baddeleyite-type HfO2, (010)-oriented surface, slab thickness = 5.2 Å by HSE03 → theoretical minimum direct band gap 2.882 eV [measured: bulk HfO2 (monoclinic, P21/c): smallest direct gap 5.61 eV (powder, 300 K, diffuse reflectance)]
ilmenite-type MgSnO3 [R-3, rhombohedral], (0001)-oriented surface, slab thickness = 4.7 Å by revPBE+D3(BJ) → theoretical minimum direct band gap 3.316 eV
In2NCl [Pmn2_1, orthorhombic], sheet, 1 ML by HSE06@PBE → theoretical minimum direct band gap 1.819 eV
ordered Si0.75Ge0.25 [Imm2, orthorhombic], (010)-oriented surface, 12.9-Å-thick slab passivated with hydrogen by HSE06@PBE → theoretical minimum direct band gap 1.357 eV
BiSbSeTe2 [P2/m, monoclinic], sheet, 2 ML by HSE06 → theoretical minimum direct band gap 0.857 eV
CsAuO [Cmcm, orthorhombic], (100)-oriented surface, slab thickness = 5.8 Å by PBEsol → theoretical minimum direct band gap 1.460 eV
R-Nb2O5 [C2/m, monoclinic], (110)-oriented surface, slab thickness = 11.0 Å by r²SCAN → theoretical minimum direct band gap 2.892 eV [measured: bulk Nb2O5 (orthorhombic, Pbam): band gap 3.5 eV]
GeSiCSn [P3m1], (11-20) surface, 7.5 Å film by PBE+D3(BJ) → theoretical minimum direct band gap 0.158 eV
HfSnS2Se2 [Pm], sheet, 1 layer by HSE06 → theoretical minimum direct band gap 1.112 eV
Ge5Si [I-4m2, tetragonal], (100)-oriented surface, 8.1-Å-thick slab passivated with hydrogen by PBE0@PBE → theoretical minimum direct band gap 2.382 eV
In2AsSb [P3m1], (11-20) surface, 6.8 Å film by HSE06 → theoretical minimum direct band gap 1.597 eV [measured: InAs0.50Sb0.50 (alloy, zinc blende, F-43m): band gap 0.11 eV (film, 5 K, magneto-infrared transmission)]
karrooite (MgTi2O5) [Cmcm] by WC → theoretical minimum direct band gap 2.721 eV [measured: band gap 3.4 eV (pseudobrookite)]
ordered In0.25Ga0.75P [P3m1, trigonal], (11-20)-oriented surface, slab thickness = 9.9 Å by HSE06@PBE → theoretical minimum direct band gap 2.296 eV
Bi2S3 [R-3m, rhombohedral] by HSE06@PBE → theoretical minimum direct band gap 1.271 eV [measured: Bi2S3 (Pnma): smallest direct gap 1.7 eV (electrodeposited film)]
rutile SnO2 [P42/mnm], (001) surface, 4.8 Å film by PBE+D3(BJ) → theoretical minimum direct band gap 0.782 eV [measured: bulk SnO2 (P42/mnm): band gap 3.6 eV (300 K, optical)]
orthorhombic tridymite (SiO2) [C2221], (110) surface, 13.2 Å film by HSE06@PBE → theoretical minimum direct band gap 3.503 eV [measured: bulk SiO2 (P42/mnm): optical gap 8.75 eV (single crystal, 290 K, optical absorption threshold)]
ZrSe3 [P2_1/m, monoclinic], sheet, 1 ML by r²SCAN+rVV10 → theoretical minimum direct band gap 1.005 eV
anti-CdCl2-type Cs2O [R-3m, rhombohedral], (11-20)-oriented surface, slab thickness = 8.3 Å by HSE06@PBE → theoretical minimum direct band gap 2.106 eV [measured: bulk Cs2O (R-3m): smallest direct gap 2.2 eV (powder, 4.2 K, optical absorption)]
ordered Al0.5Ga0.5N [P3m1, trigonal], (11-20)-oriented surface, slab thickness = 7.9 Å by PBE → theoretical minimum direct band gap 2.013 eV
3R-MoS2, sheet, 4 ML by HSE06 (remark: doubtful: the step to a band edge, which was taken from another method's bands, may not hold here) → theoretical minimum direct band gap 2.157 eV
trigonal LiNbO3, (11-20)-oriented surface, slab thickness = 10.3 Å by LDA → theoretical minimum direct band gap 3.003 eV [measured: bulk LiNbO3 (R3c): smallest direct gap 3.8 eV (single crystal, optical absorption)]
ordered PbS0.5Se0.5 [P3m1, trigonal], (11-20)-oriented surface, slab thickness = 4.2 Å by TPSS → theoretical minimum direct band gap 1.731 eV [measured: bulk PbS0.5Se0.5 (alloy, Fm-3m): band gap 0.33 eV (300 K)]
ordered In0.5Ga0.5As0.5Sb0.5 [R3m, rhombohedral], (11-20)-oriented surface, slab thickness = 4.3 Å by PBE → theoretical minimum direct band gap 1.584 eV
SnO [Pmn2_1, orthorhombic], sheet, 2 ML by PBE0@PBE → theoretical minimum direct band gap 3.829 eV [measured: bulk SnO (P4/nmm): smallest direct gap 2.5 eV]
KLi2PS4 [I-42m, tetragonal], (100)-oriented surface, slab thickness = 16.3 Å by HSE06@PBE → theoretical minimum direct band gap 3.482 eV
wurtzite MgTe [P6_3mc, hexagonal], (10-10)-oriented surface, slab thickness = 16.0 Å by LDA → theoretical minimum direct band gap 2.177 eV [measured: bulk MgTe (β, wurtzite, P63mc): band gap 3.49 eV (direct)]
B4 MgS, (10-10)-oriented surface, slab thickness = 3.5 Å by PBEsol → theoretical minimum direct band gap 3.710 eV
SnBiSbTe4 [R3m], sheet, 2 layers by rev-vdW-DF2 → theoretical minimum direct band gap 0.430 eV
ordered Ga0.4Al0.6As [Cm, monoclinic], (11-20)-oriented surface, slab thickness = 4.0 Å by r²SCAN → theoretical minimum direct band gap 2.308 eV
wurtzite ZnTe [P63mc], (10-10) surface, 7.5 Å film by PBE → theoretical minimum direct band gap 1.730 eV [measured: ZnTe (P63mc): band gap 2.3 eV (nanostructure, micro-photoluminescence of single nanowires at room temperature)]
ordered AlAs0.5Sb0.5 [R3m, rhombohedral], (11-20)-oriented surface, slab thickness = 6.3 Å by HSE06@PBE → theoretical minimum direct band gap 0.714 eV
w-BN [P63mc], (10-10) surface, 11.0 Å film by MS2 → theoretical minimum direct band gap 5.117 eV [measured: BN (hexagonal (h-BN), P63/mmc): smallest direct gap 6.45 eV (film, doped, 300 K, photocurrent excitation spectroscopy)]